Computed values

| Formula | Space group | experiment | Method | Remark | Result |
|---|---|---|---|---|---|
| cubic potassium hexabromotellurate | Fm-3m, no. 225 | volume = 34.47 Å³/atom (diffraction) | r2SCAN+rVV10 | - | atomic volume 33.3 Å³/atom |
| AuIrS2 | R-3m, no. 166 | - | r2SCAN shifted to the HSE06 gap | - | computed blueshift of the absorption onset from the bandgap 0.42 eV; energy at which direct absorption first reaches 10 per micrometre 2.67 eV; direct optical absorption coefficient α at λ = 589 nm 0.00 per μm; photovoltaic efficiency limit of a 0.5 μm film from direct optical transitions 9.9 % |
| Li2BaIn2Sn2 | R-3m | - | r²SCAN | - | density of states at the Fermi level 0.11 per eV per atom |
| NiIrCuAl | F-43m | - | r²SCAN | - | ΔEf -0.41 eV per atom |
| K2TlInTe4 | I-42m, no. 121 | - | r2SCAN+rVV10 | - | atomic volume 34.1 Å³/atom |
| BaSmCuSe2S | Cmcm, no. 63 | - | r2SCAN+rVV10 | 4f levels left out | E_hull 0.0 meV/atom; density 6.00 g/cm³ |
| Mn2O(PO4) | Pnma, no. 62 | - | r2SCAN+U | - | principal component of the electric field gradient at the phosphorus site -1.60 ×10²¹ V/m²; η of the EFG at P 0.13 |
| Sr2MgNpO6 | P21/c, no. 14 | - | r2SCAN+U | - | magnetic moment per atom 0.00 Bohr magnetons per atom |